caesium hydrogen sulfate in P2_1/c | r2SCAN meta-GGA | E_f -1.7 eV atom⁻¹; vs measured: formation enthalpy -1158.1 kJ/mol (298 K)
Nb2VCo9 in P4/mmm | r2SCAN meta-GGA | C_abs/V of a small sphere in water (400–700 nm) 6.6 μm²/μm³ | C_abs/V of a small sphere in water (700–1350 nm) 2.0 μm²/μm³
GaV3O8 in Cm | r2SCAN+U | B/G ratio 2.39 | longitudinal acoustic velocity 7.37 km/s | shear wave velocity 3.82 km/s | mean sound velocity vm 4.28 km/s | characteristic Debye temperature Θ 566 K | minimum phonon thermal conductivity 1.7 W/m·K
Tutton salt Rb2Zn(SeO4)2·6H2O | r2SCAN meta-GGA | energy offset between the first and second valence bands 0.00 eV
AuTeO4 in P2_1/c | r2SCAN meta-GGA | 5d-projected local density of states at the Fermi level per eV per gold atom 0.14 | 5s-projected local density of states at the Fermi level per eV per tellurium atom 0.017 | 5p-projected local density of states at the Fermi level per eV per tellurium atom 0.004 | 2p-projected local density of states at the Fermi level per eV per oxygen atom 0.040
RhCrTe4 in P2/m | r2SCAN+rVV10 | mean Bader atomic volume of chromium 12.1 Å3 | mean Bader atomic volume of rhodium 17.6 Å3 | mean Bader atomic volume of tellurium 30.1 Å3
calcium thioaluminate in Pnma | HSE06 hybrid DFT | calculated direct band gap 3.89 eV | calculated fundamental gap including spin–orbit effects 3.89 eV; vs measured: CaAl2S4 (Fddd): band gap 4.83 eV (single crystal, 13 K, optical absorption), optical gap 4.83 eV (at 13 K, by optical absorption, on a single crystal)
ordered Hf0.5Ti0.5Pd2 in C2/m | r2SCAN meta-GGA | real dielectric function ε1(633 nm) 12 | imaginary permittivity ε″ at 633 nm 13
Cd3In2Te6 in C2 | r2SCAN+rVV10 | tellurium 5s band centre (filled states only, valence band top at zero) -10.77 eV | Te 5p orbital occupancy per atom 4.7 | tellurium 5p band centre (filled states only, valence band top at zero) -2.08 eV
ZnRh3Y2 in R-3m | r2SCAN meta-GGA | Y 4d orbital occupancy per atom 2.1 | centroid of the occupied Y 4d PDOS (EF = 0) -2.41 eV | Rh 4d orbital occupancy per atom 8.5 | centroid of the occupied Rh 4d PDOS (EF = 0) -2.29 eV | Zn 3d orbital occupancy per atom 9.9 | centroid of the occupied Zn 3d PDOS (EF = 0) -7.09 eV
EuLiBr4 in I4_1/a | r2SCAN+rVV10 | local magnetic moment on Eu 6.38 μB | local magnetic moment on Br -0.09 μB
AlLa2CaN in P4/mmm | r2SCAN+rVV10 | zz component of the Ca electric-field-gradient tensor in its principal axis system -6.53 ×10²¹ V/m² | Ca-site field-gradient asymmetry parameter 0.00 | abs(CQ) for Ca 6.44 MHz | highest-frequency Ca NQR line 1.38 MHz | zz component of the La electric-field-gradient tensor in its principal axis system -25.4 ×10²¹ V/m² | La-site field-gradient asymmetry parameter 0.20
BeCu2GeTe4 in I-4 | r2SCAN+rVV10 | stiffness matrix element C16 0.1 GPa
SnZnTi4 in Pmmn, tin-119 Mössbauer spectra | r2SCAN meta-GGA | δIS (Sn, rel. to CaSnO3 or SnO2) 1.60 mm/s | quadrupolar splitting for Sn -0.95 mm/s | zz component of the Sn electric-field-gradient tensor in its principal axis system 10.5 ×10²¹ V/m² | Sn-site field-gradient asymmetry parameter 0.74
CuDy2B8O16 in P2_1/c | r2SCAN+U | VBM offset between the two spin channels 0.10 eV | absolute difference between majority- and minority-spin CBM energies 2.74 eV
Pt2B in P63/mmc | r2SCAN meta-GGA | DOS(EF) (with SOC) 0.61 per eV per atom | cohesion energy calculated with SO coupling 5.66 eV atom⁻¹